Calculated properties

Q: What does r²SCAN give for RbNa₂AgF₈ (space group P1̄)?
A: The average volume per atom is 15.4 Å³/atom.

Q: What does r2SCAN+rVV10 give for K₃La₂YS₆ (space group C2/m)?
A: The average volume per atom is 27.6 Å³/atom.

Q: What does r2SCAN+rVV10 give for C₁₂H₁₆Br₂CuN₂O₃ (space group P1̄)?
A: The average volume per atom is 10.6 Å³/atom.

Task: estimate the r²SCAN result for Am₈Sb₃O₈ (space group C2/m).
Answer: average volume per atom 20.3 Å³/atom

Task: estimate the r²SCAN result for ZrPdZn (space group Cmcm).
Answer: average volume per atom 17.2 Å³/atom

Q: What does r²SCAN give for Th₂Co₂Au (space group Cmmm)?
A: The average volume per atom is 20.1 Å³/atom.

Task: estimate the r²SCAN result for Fe₂Pd₈Sn (space group C2/m).
Answer: average volume per atom 15.0 Å³/atom

Task: estimate the r²SCAN result for Pd₁₂Bi₃Te (space group P4/mmm).
Answer: average volume per atom 17.2 Å³/atom

Q: What does r2SCAN+rVV10 give for C4H6N11NaO2 (space group C2/c)?
A: The average volume per atom is 10.2 Å³/atom.
Experiment gives it a volume of 10.73 Å³/atom (296 K, diffraction).

Q: What does r²SCAN give for LaCoRhSn₂ (space group P4/nmm)?
A: The average volume per atom is 21.1 Å³/atom.

Q: What does r²SCAN give for VCu2Zn3 (space group P4/mmm)?
A: The average volume per atom is 12.9 Å³/atom.

Task: estimate the r²SCAN result for Ti₆FeCo₅ (space group Cmmm).
Answer: average volume per atom 13.3 Å³/atom

Q: What does r²SCAN give for Ba2CoIrGa6 (space group R-3m)?
A: The average volume per atom is 21.4 Å³/atom.

Q: What does r²SCAN give for Ca₃Zr₃WN₈ (space group R3̄m)?
A: The average volume per atom is 13.6 Å³/atom.

Q: What does r2SCAN+U give for FePuF₆ (space group P1̄)?
A: The average volume per atom is 15.3 Å³/atom.

Q: What does r²SCAN give for NbFe (space group Pm-3m)?
A: The average volume per atom is 14.6 Å³/atom.

Task: estimate the r2SCAN+rVV10 result for Rb₂HgPuCl₆ (space group P1̄).
Answer: average volume per atom 33.1 Å³/atom

Q: What does r2SCAN+rVV10 give for KErSnCl₆ (space group P312)?
A: The average volume per atom is 31.0 Å³/atom.

Q: What does r²SCAN give for La₃Pd₄Ga₄ (space group Immm)?
A: The average volume per atom is 20.6 Å³/atom.

Task: estimate the r²SCAN result for Sc₃Zn₂Al (space group Cmmm).
Answer: average volume per atom 18.8 Å³/atom

Q: What does r²SCAN give for Rb₂Li₂PdO₄ (space group C2/m)?
A: The average volume per atom is 12.9 Å³/atom.

Q: What does r2SCAN+rVV10 give for CaIn₂SnBi₂ (space group Pmc2₁)?
A: The average volume per atom is 30.1 Å³/atom.

Task: estimate the r²SCAN result for SrAl₃ (space group Pmmn).
Answer: average volume per atom 23.3 Å³/atom

Task: estimate the r²SCAN result for Ca₂PtZn₃ (space group P6₃/mmc).
Answer: average volume per atom 18.8 Å³/atom